DFT results

Calculations on Fe2GaN3 (Imm2) with GGA-PBE yield a density of states within about 0.2 eV of the Fermi level of 0.563 states/eV per atom.
Calculations on MgReN2 (11-20) (P63/mmc) (t_film = 7.2 Å) with GGA-PBEsol yield a density of states within about 0.2 eV of the Fermi level of 0.498 states/eV per atom.
With PBE+D3(BJ), we obtain for an isolated sheet of YZrCl2 (R3m) (N = 2 layers) a mean distance to the nearest neighbour of 2.690 Å, a height between the outermost atoms of 15.20 Å and a mean spacing of the layers of 9.107 Å.
Calculations on Hf2TiC3 (10-10) (P-3m1) (t_film = 11.1 Å) with r2SCAN meta-GGA yield a density of states within about 0.2 eV of the Fermi level of 0.404 states/eV per atom.
Calculations on a neutral Zr-on-Ti antisite (site 1 of 2) in ZrTi3O8 (Cmmm) (48-atom cell, from the pure elements) with r2SCAN meta-GGA yield a formation energy of -0.97 eV.
With GGA-PBE, we obtain for the V(Ge)^{0} defect in ZnGeNAs (P3m1) (36-site supercell) (remark: doubtful: the moment doesn't fit the electron count, so bands are partly filled on this k-mesh) a net spin moment of the cell of 1.658 μB and a largest spin moment on one atom of 0.581 μB.
When bulk HgSO4 (Pmn21) is measured, the band gap is 4.13 eV (298 K, UV-Vis-NIR transmittance). Calculations on the (100) surface of HgSO4 (mercuric sulfate) (Pmn21) (t_film = 13.1 Å) with HSEsol yield a theoretical band gap of 3.14 eV.
When Tc (P63/mmc) is measured, the volume is 14.30 Å³/atom (diffraction). With PET-OMat-S (machine-learned potential), we obtain for hcp technetium (P63/mmc) a volume of 14.4 Å³/atom.